Calculations on LaCu in Pm-3m with LDA yield a density of states N(E) averaged over approximately EF ± 0.2 eV of 1.033 states/eV per atom and a ⟨vF⟩ of 4.782 10⁵ m/s.

Calculations on Sc2PdIn in F-43m with PBEsol (remark: doubtful: a missing or small moment may come from starting with too little spin, or none) yield a density of states N(E) averaged over approximately EF ± 0.2 eV of 1.671 states/eV per atom and a ⟨vF⟩ of 0.976 10⁵ m/s.

With r²SCAN, we obtain for L10 CoNi in P4/mmm a density of states N(E) averaged over approximately EF ± 0.2 eV of 0.716 states/eV per atom, a ⟨vF⟩ of 4.379 10⁵ m/s, a spin polarization ratio near the Fermi energy of -62.14 % and a largest local magnetic moment (spin contribution) of 1.916 Bohr magnetons. Experiment gives CoNi (alloy, Fm-3m) an ordered moment of 1.8 μB (for Co, neutron diffuse scattering).

Calculations on BaAl4 in I4/mmm (-4.5% biaxial strain in the (100) plane) with PBEsol yield a density of states N(E) averaged over approximately EF ± 0.2 eV of 0.293 states/eV per atom, an energy relative to the unstrained structure of 38.21 meV per atom and a direction-averaged in-plane stress σip (positive for tension) of -6.335 GPa.

With AM05, we obtain for CrMoN2 in Cm a density of states N(E) averaged over approximately EF ± 0.2 eV of 0.533 states/eV per atom and a ⟨vF⟩ of 3.926 10⁵ m/s.

Calculations on Mn2AlP2 in Cmmm with r²SCAN yield a density of states N(E) averaged over approximately EF ± 0.2 eV of 0.547 states/eV per atom, a spin polarization ratio near the Fermi energy of 10.93 % and a largest local magnetic moment (spin contribution) of 2.654 Bohr magnetons.

With PBEsol, we obtain for NiAs-type palladium antimonide a density of states N(E) averaged over approximately EF ± 0.2 eV of 0.461 states/eV per atom, a ⟨vF⟩ of 7.578 10⁵ m/s and a Tm of 1018 K. In the lab, it shows a melting point of 800 °C (thermal analysis).

Calculations on Ba2TiSnSe6 in P4/mmm with r²SCAN (remark: doubtful) yield a density of states N(E) averaged over approximately EF ± 0.2 eV of 0.365 states/eV per atom.